Calculated properties

La$_{2}$AlSi$_{2}$ [P4/mbm], neutral vacant Al site (Va$_{\mathrm{Al}}$), 30-atom simulation cell, with respect to the elemental phases by GGA-PBEsol -> formation energy 1.68 eV
Ca2Pd2Ag [Immm], (100) surface, 8.9 Å film by HSE -> calculated electronic band gap 0.00 eV
Cs$_{3}$Au$_{2}$I [P4/mmm], Zn replacing Au (Zn$_{\mathrm{Au}}$), with 25% zinc by TASK (remark: doubtful) -> total magnetic moment per cell 1.002 μB
PdNi3GeSi3 [R3] by r²SCAN -> length of lattice vector a 6.454 Å, c-axis lattice parameter 8.209 Å
Ti$_{3}$AuAl$_{2}$ [P4/mmm], neutral H interstitial (H$_{\mathrm{i}}$), 24-atom simulation cell, with respect to the elemental phases by WC (remark: doubtful: it includes the strain energy of another functional's geometry) -> formation energy -0.27 eV
Ta2WMoC4 [P3m1], Hf substituting for Ta (site 1 of 2), 1 in 8 by HSE -> substitution energy 0.79 eV
In3AlN2P2 [Pmm2], neutral In vacancy (site 2 of 2), 32-atom cell by GGA-PBEsol -> average DOS within approximately ±0.4 eV of the Fermi level 0.296 states/eV per atom
Nb2C [Pnma], (010) surface, 6.1 Å film by r²SCAN -> calculated electronic band gap 0.00 eV; vs expt.: bulk NbC0.5 (alloy, orthorhombic): band gap = 0 eV (a metal, no gap)
Si3C2Ge [Pmn21], (110) surface, 8.9 Å film by PET-OMat-S (machine-learned potential) -> specific surface energy 1.48 J m⁻²
Ti6Ir7Al16 [Fm-3m], neutral Ti vacancy, 29-atom cell by r²SCAN -> average outward movement of the atoms coordinating the defect site 0.024 Å, maximum atomic displacement in the host lattice 0.516 Å
WMo$_{3}$P$_{6}$As$_{2}$ [Cm] by r2SCAN+rVV10 -> average DOS within approximately ±0.4 eV of the Fermi level 0.178 states/eV per atom
AuAsO$_{4}$ [I$\bar{4}$] by GGA-PBEsol -> enthalpy of formation -0.71 eV per atom
Sc5SbSe5 [C2/m] by HSE -> calculated electronic band gap 0.00 eV
PNO [P32], Si substituting for P, 1 in 18 by SevenNet-0+D3(BJ) (machine-learned potential) -> substitution energy -0.71 eV
CsLiCdTe$_{2}$ [I$\bar{4}$m2], (100) surface, 11.5 Å thin film by mBEEF (remark: doubtful: it includes the strain energy of another functional's geometry) -> specific surface energy 0.36 J m⁻²
TiV$_{2}$Ir [F$\bar{4}$3m], Hf replacing vanadium (Hf$_{\mathrm{V}}$) (next to 4 Ti and 4 V), on 1 of 16 sublattice sites by BEEF-vdW -> average DOS within approximately ±0.4 eV of the Fermi level 0.893 states/eV per atom
Ca2MgO3 [P-3m1], As substituting for O (next to 3 Ca and 3 Mg), 1 in 12 by r²SCAN -> substitution energy 8.09 eV
TiCu$_{9}$ [C2/m] by EAM (force field) -> polycrystalline shear modulus in the Voigt-Reuss-Hill approximation 29.86 GPa, E$_{VRH}$ 80.84 GPa, highest zone-center phonon frequency of the computed cell 305.8 cm-1, ν (Hill average) 0.353, longitudinal sound speed in the polycrystalline material 3.979 km s⁻¹, transverse sound velocity v$_{t}$ of the polycrystalline aggregate 1.895 km s⁻¹
Ti$_{6}$CN$_{2}$O$_{3}$ [P$\bar{1}$], neutral vacant N site (Va$_{\mathrm{N}}$), 36-atom simulation cell, with respect to the elemental phases by r²SCAN -> formation energy 4.05 eV
VGa$_{4}$ [Im$\bar{3}$m] by r²SCAN -> enthalpy of formation -0.10 eV per atom
Ca$_{3}$Au$_{4}$Zn$_{2}$In$_{2}$ [P$\bar{3}$m1], neutral antisite In on the Zn sublattice (In$_{\mathrm{Zn}}$), 33-atom supercell by AM05 -> average DOS within approximately ±0.4 eV of the Fermi level 0.475 states/eV per atom
La2Ir4GeAs3 [P-4m2], Ga substituting for Ge, 1 in 4 by TASK -> average DOS within approximately ±0.4 eV of the Fermi level 0.480 states/eV per atom
Ga$_{4}$SiO$_{8}$ [C2/m], (001) surface, 15.1 Å thin film by BEEF-vdW -> calculated smallest valence-to-conduction band gap at the same k-point 1.287 eV
Ag$_{3}$SiTe$_{4}$ [I$\bar{4}$2m], Ga replacing Si (Ga$_{\mathrm{Si}}$), on 1 of 5 sublattice sites by r2SCAN+SOC (remark: doubtful: it includes the strain energy of another functional's geometry) -> substitution energy -0.47 eV
Pd3Al [P4/mbm] by GGA-PBEsol -> average DOS within approximately ±0.4 eV of the Fermi level 0.621 states/eV per atom
Sc3AsTe2 [C2/c], (010) surface, 6.0 Å film by HSE -> average DOS within approximately ±0.2 eV of the Fermi level 0.351 states/eV per atom
Ru11Rh3 [P3m1], Cu substituting for Rh (site 2 of 3), 16.7% Cu by HISS (remark: doubtful: the differences between the cells may be largely numerical noise or rounding) -> average DOS within approximately ±0.4 eV of the Fermi level 0.655 states/eV per atom
chalcopyrite Ga$_{2}$AsSb, (110) surface, 6.3 Å thin film by MACE-MPA-0 (machine-learned potential) -> specific surface energy 0.48 J m⁻²
Ca$_{2}$H$_{3}$Br [P$\bar{3}$m1], (11$\bar{2}$0) surface, 11.6 Å thin film by BLYP -> conduction band minimum below the vacuum level 0.75 eV
Ba$_{2}$SrCaSe$_{3}$S [Pm] by HSE -> ρ 4.423 g/cc, nearest-neighbor distance averaged over all atoms 3.091 Å, length of lattice vector a 7.737 Å, lattice constant b 4.457 Å, c-axis lattice parameter 7.756 Å, lattice angle β of the conventional cell 109.5 deg
SrPt$_{3}$Al$_{2}$ [P6/mmm] by r²SCAN -> length of lattice vector a 5.679 Å, c-axis lattice parameter 3.918 Å; vs expt.: a = 5.663, c = 3.894 Å (293 K, diffraction)
Ti$_{4}$Ru [R$\bar{3}$m] by r2SCAN+D3(BJ) -> average DOS within approximately ±0.2 eV of the Fermi level 0.881 states/eV per atom